VCo₂Pb (space group I4/mmm, No. 139), using the VCo₂Ge cell parameters
functional: PBEsol+SOC
magnetic moment: 0.55 μB per atom

Zr6N (space group P-31m), +1% uniaxial strain along [11-20]
functional: LDA
density of states within about 0.2 eV of the Fermi level: 0.938 states/eV per atom

CaPtO3 (space group Cmcm), +0.75% shear strain between [100] and [010]
functional: TASK
remark: doubtful: the differences between the cells may be largely numerical noise or rounding
electron effective mass: 1.18 electron masses

Mn2NiMoO6 (space group R3), at 8 GPa
functional: SOGGA11
magnetic moment: 0.76 μB per atom

Pb₂W₂S₃Se₅ (space group P3m1, No. 156)
functional: rev-vdW-DF2
formation energy: -0.11 eV per atom

Ca₂IrNi₃P₄ (space group P4̄m2, No. 115), 4 GPa
functional: HSE06
remark: doubtful: the cell isn't fully relaxed
volume: 14.2 Å³ per atom

Pd₂In₃ (space group P3̄m1, No. 164), under biaxial strain of -1% in the (101̄0) plane
functional: r²SCAN
lattice constant c: 5.513 Å
density: 9.323 g/cm³
mean distance to the nearest neighbour: 2.735 Å
shortest distance from Pd to its first shell of neighbours: 2.732 Å
longest distance from Pd to its first shell of neighbours: 3.139 Å
strain normal to the (10-10) plane: 0.970 %
experiment: unstrained Pd2In3 (D5_13 type, P-3m1): a = 4.53, c = 5.5 Å

SrGaBi₂ (space group P4/mmm, No. 123)
functional: r²SCAN
lattice constant a: 4.901 Å
lattice constant c: 4.953 Å
density: 8.030 g/cm³
mean distance to the nearest neighbour: 3.465 Å

AsSe (space group P21/c), -1% uniaxial strain along [010]
functional: r2SCAN+D3(BJ)
electron effective mass: 0.61 electron masses

InAlO₂ (space group Cm, No. 8)
functional: HSE06
calculated smallest direct gap: 1.607 eV

NiWO4 (space group P2/c), +4.5% uniaxial strain along [010]
functional: PET-OMat-S (machine-learned potential)
volume: 11.4 Å³ per atom
experiment: unstrained NiWO4 (P2/c): volume = 10.65 Å³/atom (diffraction)

Zr₄HfMoN₆ (space group C2/m, No. 12)
functional: r²SCAN
mean distance from the Mo site to its 4 nearest neighbours: 2.110 Å

SnGeSi₆ (space group I4̄, No. 82), under biaxial strain of +1.2% in the (100) plane
functional: HSE06
electron effective mass: 0.26 electron masses

CrPd₅Cu₂ (space group I4/mmm, No. 139)
functional: AM05
remark: not the ground state
density of states within about 0.2 eV of the Fermi level: 1.119 states/eV per atom
spin polarisation near the Fermi level: 44.48 %
largest spin moment on one atom: 2.825 μB

HfZrIr₂Co₂Tl₂ (space group P4̄m2, No. 115)
functional: PBEsol+DMFT
largest lasting moment of a d shell in the paramagnet: 0.855 μB
largest instantaneous moment of a d shell: 1.568 μB
mass enhancement of the quasiparticles: 2.553

SrMg2F6 (space group C2/m)
functional: HSE06
calculated smallest direct gap: 9.297 eV

Ga₇NAs₆ (space group R3m, No. 160)
functional: PBEsol
formation energy: -0.21 eV per atom

CsAuSe2 (space group P4/mbm), at 0.5 GPa
functional: LDA
calculated smallest direct gap: 1.126 eV

GdAgOSe (space group P4/nmm)
functional: PBEsol+SOC
largest spin moment on one atom: 6.728 μB
largest orbital moment on one atom, in size: 0.025 μB

CS2 (space group Pbcn), at 1 GPa
functional: optB88-vdW
remark: doubtful
electron effective mass: 1.16 electron masses

AlSCl (space group R3m)
functional: HSE06+BSE
binding energy of the lowest direct exciton: 0.790 eV
energy of the lowest bright exciton: 4.504 eV
refractive index at 589 nm with excitons: 2.071

Pb₂ZnGe₂O₇ (space group P4̄2₁m, No. 113)
functional: MACE-MPA-0 (machine-learned potential)
remark: without LO-TO splitting
highest zone-center phonon: 793 cm⁻¹

Cs2Sr2PAs (space group P4mm)
functional: rMS-RPBEl
volume: 42.7 Å³ per atom

BaBi₂Al₂O₇ (space group R32, No. 155), -3% strain along [0001], no Poisson relaxation
functional: r²SCAN
calculated smallest direct gap: 3.774 eV